Al3Sb2P (space group Cmc21), (100) surface, 12.5 Å film / PBEsol / ionisation energy: 5.2 eV
face-centered cubic Au(110) surface, 5.7 Å thick layer / LDA / mean nearest-neighbour distance: 2.737 Å / geometric slab thickness excluding atomic radii: 4.015 Å / min. internuclear distance: 2.737 Å
ordered Al0.75Ga0.25P0.75As0.25 (space group P1) / PBE0@PBE / calculated band gap E_g: 2.9 eV
MoNbSe4 (space group Pmma) / rSCAN (remark: doubtful: it includes the strain energy of another functional's geometry) / formation energy from the elements: -0.9 eV per atom
Mn2CoNiP2 (space group P21/m), (010) surface, 6.8 Å film / revPBE (remark: doubtful: it includes the strain energy of another functional's geometry) / E_surf: 1.8 J/m^2
ordered Hf0.6Ti0.4N (space group R-3m) / PBE / density of states within about 0.4 eV of the Fermi energy: 0.363 states/eV per atom
H4CoO2Cl2 (space group C2/m), iron-on-cobalt substitution, substitution level 1/4 / r2SCAN / net spin magnetization integrated over the cell: 13 Bohr magnetons / largest single-site spin moment (m_max): 3.629 Bohr magnetons
Ta2O5(010) surface (space group Pmmn), 6.5 Å thick layer / MACE-MPA-0 (machine-learned potential) / E_surf: 0.7 J/m^2
LiIO3 (space group P3), tin-on-iodine substitution, substitution level 1/6 / SCAN / calculated largest energy gap near the Fermi level: 2.831 eV / calculated gap between the highest occupied and lowest unoccupied levels: 0.000 eV [expt.: undoped LiIO3 (P63): band gap = 4.37 eV (room-temperature experimental gap)]
Hf3ZrO8 (space group P1), neutral O vacancy (site 7 of 8), 24-atom cell, from the pure elements / PBE / formation enthalpy: 6.2 eV
CsGeBr2Cl (space group Cm) / PBE / formation energy from the elements: -1.3 eV per atom
Ga2AlAs2Sb (space group Imm2), (010) surface, 8.3 Å film / SevenNet-0 (machine-learned potential) / E_surf: 0.5 J/m^2
Mo3W4(110) surface (space group I4/mmm), 11.1 Å thick layer / r2SCAN / mean nearest-neighbour distance: 2.671 Å / geometric slab thickness excluding atomic radii: 8.817 Å / min. internuclear distance: 2.642 Å
Mg3Cd3Zn6Se11S (space group P31m) / GLLB-SC / calculated band gap E_g: 2.0 eV
ordered Sn0.75Ge0.25C, ultrathin sheet / HSE06 / ionisation energy: 5.0 eV
WMoC (space group P21212), (001) surface, 12.0 Å film / PBEsol / E_surf: 3.6 J/m^2
CaPbTe2, (11-20) film, about 9 Å thick ({110} on the underlying cubic axes) / PBEsol / lattice parameter a: 7.806 Å / b-axis length: 7.864 Å / mean nearest-neighbour distance: 3.048 Å / out-of-plane distance between the outermost atoms: 7.015 Å
VWS2Se2 (space group P3m1), arsenic-on-sulfur substitution (next to 3 W), x_As = 12.5% / PBE+D3(BJ) / lattice parameter a: 3.231 Å / c-axis lattice parameter: 12.04 Å / average nearest-neighbor distance at the 3-coordinate dopant site: 2.533 Å / change in cell volume per atom: -0.141 %
Co2BaAs2(101) surface (space group I4/mmm), 11.1 Å thick layer / PBEsol / E_surf: 1.1 J/m^2
MnV(110) surface (space group Pm-3m), 4.0 Å thick layer / LDA (remark: doubtful) / density of states within about 0.2 eV of the Fermi energy: 1.237 states/eV per atom
B2 MnNi(110) surface (space group Pm-3m), 8.3 Å thick layer / r2SCAN / magnetic moment per atom: 2.3 Bohr magnetons per atom
Pd2CaGe2 (space group I4/mmm), hafnium-on-calcium substitution, substitution level 1/5 / r2SCAN / density of states within about 0.4 eV of the Fermi energy: 0.493 states/eV per atom
Si6CSn2Ge3 (space group Cm) / PBE / calculated density: 4.150 g/cc / mean nearest-neighbour distance: 2.307 Å / lattice parameter a: 17.00 Å / b-axis length: 3.865 Å / c-axis lattice parameter: 7.943 Å / lattice parameter β (conventional cell): 102.9 °
ordered TiNCl0.5Br0.5 (space group Pmm2) / PBE+D3(BJ) / lattice parameter a: 3.298 Å / b-axis length: 3.929 Å / c-axis lattice parameter: 8.006 Å / calculated density: 3.828 g/cc / mean nearest-neighbour distance: 2.174 Å / mean interlayer spacing ⟨d⟩: 8.006 Å
zinc-blende Sn0.5Ge0.5 / PBEsol / density of states within about 0.4 eV of the Fermi energy: 0.060 states/eV per atom
BiCu(11-20) surface (space group P63/mmc), 4.3 Å thick layer / PBEsol / work function φ: 4.1 eV
YCl3 (space group C2/m), sheet, 2 layers / LDA / conduction band minimum below the vacuum level: 3.9 eV
ordered Si2.5GeSn0.5C (space group R3m) / GFN1-xTB (tight binding) / density of states within about 0.4 eV of the Fermi energy: 0.276 states/eV per atom
ordered W0.5Mo0.5S0.25Se1.75 (space group P3m1), neutral vacant molybdenum site (next to 3 S and 3 Se), vs. pure elements, 36 atoms/cell / PBE+D3(BJ) / formation enthalpy: 5.7 eV
NbTiB2 (space group Amm2), neutral vacant boron site (site 2 of 2), vs. pure elements, 28 atoms/cell / AM05 (remark: doubtful: it includes the strain energy of another functional's geometry) / formation enthalpy: 3.7 eV
MoSeS (space group P-3m1), ultrathin sheet, 1L / PBE / calculated E_g (direct): 1.676 eV
pyrite-type CuSe2(001) surface, 6.0 Å thick layer / PBEsol / E_surf: 0.3 J/m^2